First-principles data

Formula & Symmetry & measured & Method & Remark & Result \\
\hline
ThCr2Si2-type Co2LaSi2 & - & volume 16.27 Å³/atom (diffraction) & DFT-PBE & - & average volume per atom 16.1 Å³ per atom \\
AuNi3 & Pm-3m & - & DFT (LDA) & without LO-TO splitting & ω_max(Γ) 265 cm-1 \\